Calculated properties

1. trigonal Al6NP4As [P3m1]: GW (G0W0@HSE06) calculated minimum direct energy gap 1.502 eV
2. rhombohedral MgIn2HfO6 [R-3], [1-100] axis strained by -1.5%, remaining dimensions unchanged: HSE06 calculated minimum direct energy gap 4.362 eV, hole eff. mass (directional harmonic avg.) 1.546 mₑ, strain energy per atom 2.753 meV/atom, axial stress under uniaxial loading (tensile positive) -4.291 GPa
3. C6H6In2F2O4 [P-1], at 1 GPa: r2SCANh calculated minimum direct energy gap 4.244 eV
4. tetragonal AlB4N5 [I-4], +1.5% strain applied along the [001] axis: DD-r2SCANH calculated minimum direct energy gap 6.774 eV
5. orthorhombic Mg3HgSe2Te2 [Amm2]: sX-LDA calculated minimum direct energy gap 1.384 eV, median optical excitation energy 5.562 eV
6. triclinic SrAg2GeS2Se2 [P1]: GW (G0W0@HSE06) calculated minimum direct energy gap 1.359 eV
7. monoclinic magnesium metagermanate (MgGeO3) [P21/m], -1.5% strain applied along the [010] axis: r2SCAN calculated minimum direct energy gap 4.265 eV [lab value: unstrained MgGeO3 (Pbca): optical gap 5.68 eV (polycrystal, 295 K, diffuse reflectance)]
8. monoclinic Mg2Cd2HgTe5 [Cm]: LDA calculated minimum direct energy gap 0.896 eV
9. orthorhombic Y2Ga4ScAlN8 [Amm2], -1% strain applied along the [001] axis: DD-r2SCANH calculated minimum direct energy gap 3.304 eV, median optical excitation energy 7.670 eV
10. α-PbO2-type germania: MS-B86bl calculated minimum direct energy gap 2.074 eV [lab value: GeO2 (rutile, P42/mnm): band gap 4.68 eV]
11. triclinic C22H12Se4 [P-1], with the lattice vectors of C22H12S4: DD-RSH-CAM calculated minimum direct energy gap 2.938 eV
12. triclinic C10H12N2O4 [P-1]: HISS+SOC calculated minimum direct energy gap 5.631 eV, hole eff. mass (directional harmonic avg.) 1.759 mₑ
13. cubic SrCaOsH6 [F-43m]: HSE06 calculated minimum direct energy gap 3.853 eV
14. zinc-blende magnesium telluride, -3% strain applied along the [111] axis: revPBE0 calculated minimum direct energy gap 3.916 eV, median optical excitation energy 6.545 eV [lab value: unstrained MgTe (F-43m): band gap 3.6 eV]
15. Pb2CdS2Se [Imm2], +1.5% shear strain between [001] and [100]: DD-r2SCANH+SOC calculated minimum direct energy gap 1.074 eV
16. rhombohedral AlGa4NP4 [R3m]: LDA calculated minimum direct energy gap 0.181 eV
17. RbKNaSb [P-6m2]: TASK calculated minimum direct energy gap 2.059 eV
18. tetragonal thorium diselenide (ThSe2) [P4/nmm]: HSE06 (remark: doubtful) calculated minimum direct energy gap 0.786 eV
19. orthorhombic SnGe2O4 [Pmc21]: PBEsol calculated minimum direct energy gap 1.387 eV
20. trigonal Mg2Sc2S3Te2 [P-3m1], with the lattice vectors of Mg2Al2S3Te2: r2SCAN+D3(BJ) calculated minimum direct energy gap 1.882 eV
21. C6H3I2NSe3 [P-1]: N12-SX calculated minimum direct energy gap 1.002 eV, hole eff. mass (directional harmonic avg.) 1.931 mₑ
22. tetragonal La5AgS8 [I-4], +1.6% biaxial strain parallel to (100): vdW-DF-C09 calculated minimum direct energy gap 1.770 eV
23. rhombohedral SnSb2Te4 [R-3m], [1-100] axis strained by +1.5%, remaining dimensions unchanged: GW (G0W0@r2SCAN) calculated minimum direct energy gap 0.443 eV
24. 2H-strontium nickelate, (11-20) in-plane biaxial strain of +2.4%, no out-of-plane cell relaxation: r2SCAN+SOC calculated minimum direct energy gap 1.851 eV